{"compound": "monoclinic CuS₈Se", "space_group": "C2, No. 5", "method": "GGA-PBE", "energy of formation [eV per atom]": 0.03}
{"compound": "monoclinic FFeO", "space_group": "P2₁/c, No. 14", "experimental value": "FFeO (rutile, P42/mnm): density = 4.53 g/cm³ (directly observed density)", "method": "r²SCAN+U", "density [g/cm³]": 4.51, "energy above competing phases [meV/atom]": 10}
{"compound": "cubic Al₇Ni₃", "space_group": "Im3̄m, No. 229", "method": "r²SCAN", "net moment [μB per atom]": 0.00}
{"compound": "rock-salt NbC", "space_group": "Fm-3m", "system": "compare: mixture", "experimental value": "band gap = 0 eV (a metal, no gap)", "method": "RPBE", "band gap in RPBE [eV]": 0.00}
{"compound": "tetragonal BaO₃Si", "space_group": "I4̄, No. 82", "method": "HSE", "calculated band gap [eV]": 5.54}
{"compound": "orthorhombic Ge₂MnNiO₆", "space_group": "Cmcm, No. 63", "method": "a learned potential, on a structure that the potential relaxed and DFT didn't", "volume by a learned potential, on a structure that it relaxed and DFT didn't [Å³ per atom]": 11.01, "formation energy by a learned potential, on a structure that it relaxed and DFT didn't [eV per atom]": -1.829, "energy above rivals by a learned potential, on a structure that it relaxed and DFT didn't [meV per atom]": 94}
{"compound": "cubic LaLuZn₄", "space_group": "F4̄3m, No. 216", "method": "r²SCAN", "net moment [μB per atom]": 0.00}
{"compound": "monoclinic KPdS₂", "space_group": "C2/m, No. 12", "method": "HSE", "calculated least direct gap [eV]": 2.48}
{"compound": "orthorhombic B₆PrW₂", "space_group": "Immm, No. 71", "method": "GGA-PBE", "remark": "4f moments left out", "net moment [μB per atom]": 0.00}
{"compound": "Cs4Au2O", "space_group": "I-42m", "method": "r²SCAN+rVV10", "energy of formation [eV per atom]": -0.63}
{"compound": "rhombohedral FeMn₂O₆Ta", "space_group": "R3, No. 146", "method": "r²SCAN", "net moment [μB per atom]": 0.50}
{"compound": "orthorhombic N₃UV", "space_group": "Pnma, No. 62", "method": "GGA-PBE", "energy of formation [eV per atom]": -1.12}
{"compound": "cubic CdCu₃Fe₄O₁₂", "space_group": "Im3̄, No. 204", "method": "r²SCAN", "net moment [μB per atom]": 0.65}
{"compound": "KLaTa2O7", "space_group": "Amm2", "method": "r²SCAN", "energy of formation [eV per atom]": -3.20}
{"compound": "monoclinic H₁₂MnO₁₂V₃", "space_group": "Pc, No. 7", "method": "r²SCAN+U+rVV10", "energy of formation [eV per atom]": -1.55}
{"compound": "monoclinic Ba₃S₅Zn₂", "space_group": "P2₁/m, No. 11", "method": "HSE", "calculated least direct gap [eV]": 2.89}
{"compound": "trigonal O₂PTi₃", "space_group": "P3̄m1, No. 164", "method": "r²SCAN", "largest atomic moment [μB]": 0.81, "magnetisation [T]": 0.00, "size of the spin polarisation at Fermi level [%]": 0.0}
{"compound": "triclinic Fe₂O(SO₄)₂(OH)·H₂O", "space_group": "P1, No. 1", "method": "r²SCAN+U", "net moment [μB per atom]": 0.00}
{"compound": "rhombohedral Br₃Cl₆Cr₂Cs₃", "space_group": "R3m, No. 160", "method": "GGA-PBE", "volume [Å³ per atom]": 32.8}
{"compound": "trigonal Au₃KSe₂", "space_group": "P3̄m1, No. 164", "method": "HSE", "calculated band gap [eV]": 2.26}
{"compound": "orthorhombic BrCuHgS", "space_group": "Pmma, No. 51", "method": "GGA-PBE", "net moment [μB per atom]": 0.00}
{"compound": "orthorhombic Bi₂CaK₂Mg", "space_group": "Pccm, No. 49", "method": "r²SCAN+rVV10", "calculated band gap [eV]": 1.22}
{"compound": "triclinic AuF₅Zn", "space_group": "P1̄, No. 2", "method": "r²SCAN, from the elastic constants", "longitudinal sound speed of a polycrystal [km/s]": 3.28, "shear sound speed of a polycrystal [km/s]": 1.81, "Debye temperature from the elastic constants [K]": 231}
{"compound": "orthorhombic SnTe", "space_group": "Pnma, No. 62", "experimental value": "SnTe (rock salt): band gap = 0.18 eV (300 K, direct)", "method": "HSE", "calculated band gap [eV]": 0.32}